Calculated properties

In the lab, ClCu (F-43m) shows a volume of 19.90 Å³/atom (diffraction). At the MACE-MPA-0 (machine-learned potential) level, gamma-ClCu shows an atomic volume of 20.0 Å³/atom.

At the PBE+U level, Mo4O17TlV2 (space group P-3m1) shows a heat of formation of -2.04 eV/atom.

Experimentally, Ag (Fm-3m) at ambient pressure has a volume of 17.05 Å³/atom (293 K, diffraction). According to MACE-MPA-0 (machine-learned potential), Ag (space group Fm-3m) (pressure: 7.5 GPa) has an atomic volume of 16.8 Å³/atom.

At the DFT-PBE level, Ta3AlC2 (space group P63/mmc) (-2.4% biaxial strain in the (10-10) plane) shows a density of states N(E) averaged over approximately EF ± 0.4 eV of 0.207 states/eV per atom, an energy relative to the unstrained structure of 23.48 meV/atom and an average of the two in-plane principal stresses (tension taken as positive) of -12.09 GPa.

According to SevenNet-l3i5 (machine-learned potential), NbO5Ta (space group P21/m) (applied [010]–[100] shear of +2.25%) has an energy relative to the unstrained structure of 1.145 meV/atom and a shear stress of 1.132 GPa.

According to DFT (LDA), MoReSe4 (space group P-6m2) has a density of states N(E) averaged over approximately EF ± 0.2 eV of 0.547 states/eV per atom.

According to PET-OMat-S (machine-learned potential), CdO6Zn5 (space group P3m1) (-1.5% (0001) biaxial strain) has an energy relative to the unstrained structure of 3.575 meV/atom and an average of the two in-plane principal stresses (tension taken as positive) of -2.904 GPa.

At the DFT-PBE level, PbZrO3 (space group Amm2) (-3% biaxial strain in the (100) plane) shows an energy relative to the unstrained structure of 22.86 meV/atom and an average of the two in-plane principal stresses (tension taken as positive) of -8.839 GPa.

At the rVV10 level, SnPbSeTe (space group R3m) shows a density of 6.893 g/cm³, a mean nearest-neighbour distance of 3.129 Å, an a of 4.493 Å and a mean distance d_avg of the 6 nearest atoms from the Pb site of 3.208 Å.

According to GFN1-xTB (tight binding), Al2As3Ga2P (space group Pm) (remark: without LO-TO splitting) has a maximum zone-center phonon frequency (no LO-TO splitting) of 386 cm-1.

At the WC level, Fe2NiPt (space group Cmmm) shows a density of states N(E) averaged over approximately EF ± 0.2 eV of 0.615 states/eV per atom, an average electron speed at the Fermi level of 4.415 10⁵ m/s, a spin polarization ratio near the Fermi energy of -41.10 % and a largest local magnetic moment (spin contribution) of 2.733 μB.

According to DFT (LDA), Nb2P3Ta (space group P-6m2) (remark: doubtful: it includes the strain energy of another functional's geometry) has a heat of formation of -1.07 eV/atom.

At the DFT-PBE level, MoN3Nb2 (space group Immm) shows an atomic volume of 10.6 Å³/atom.

According to DFT-PBEsol, Mg5Cd2O7 (space group C2/m) (-1% biaxial strain in the (001) plane) has an a of 9.731 Å, a b-axis length of 4.351 Å, a unit cell dimension c of 6.949 Å, a density of 5.228 g/cm³, a mean nearest-neighbour distance of 2.085 Å and a smallest first-neighbour distance of magnesium of 2.035 Å.

According to PET-MAD-S 1.6 (machine-learned potential), hcp Nb (space group P63/mmc) (remark: without LO-TO splitting) has a maximum zone-center phonon frequency (no LO-TO splitting) of 233 cm-1.

According to SevenNet-l3i5+D3(BJ) (machine-learned potential), ClPZn2 (space group P3m1) (+3% (0001) biaxial strain) has an energy relative to the unstrained structure of 13.39 meV/atom and an average of the two in-plane principal stresses (tension taken as positive) of 2.985 GPa.

At the DFT-PBEsol level, CdZnSe2 (space group R3m) shows a density of 5.553 g/cm³, a mean nearest-neighbour distance of 2.488 Å, an a of 4.128 Å, a unit cell dimension c of 20.41 Å and a minimum nearest-neighbour distance for Cd of 2.592 Å.

Measurements on unstrained InP (F-43m) find a volume of 25.03 Å³/atom (diffraction). At the DFT-PBE level, zinc-blende InP (space group F-43m) (-1% (001) biaxial strain) shows an atomic volume of 26.3 Å³/atom.

Experimentally, BrK (Fm-3m) has an electron mass of 0.7 m_e (polaron, cyclotron resonance). According to GLLB-SC, NaCl-type BrK has an electron band mass of 0.44 mₑ.

As measured, GeO2 (P3121) at ambient pressure has a volume of 13.54 Å³/atom (298 K, diffraction). At the DFT-PBE level, GeO2 (space group P3221) (pressure: 9 GPa) shows an atomic volume of 12.0 Å³/atom.

At the GFN1-xTB (tight binding) level, SnSi3Ge4 (space group Amm2) (+2.4% uniaxial strain along [010], other dimensions held) shows an energy relative to the unstrained structure of 5.020 meV/atom and an axial stress under uniaxial loading (tensile positive) of 2.707 GPa.

At the DFT-r2SCAN level, Ti3Al (space group P63/mmc) (-1.5% biaxial strain in the (0001) plane) (remark: without LO-TO splitting) shows a maximum zone-center phonon frequency (no LO-TO splitting) of 337 cm-1.

According to HSE06@PBE, BaF4Ge (space group P4/nmm) has a calculated E_gap of 5.16 eV.

According to SevenNet-l3i5 (machine-learned potential), Zn2HfGeO6 (space group R3) has an isotropic shear modulus μ (Hill approximation) of 82.34 GPa, a modulus of elasticity (Hill average) of 215.8 GPa, a C11 of 330.9 GPa, a C12 of 154.6 GPa, a C13 of 125.2 GPa and a C33 of 258.1 GPa.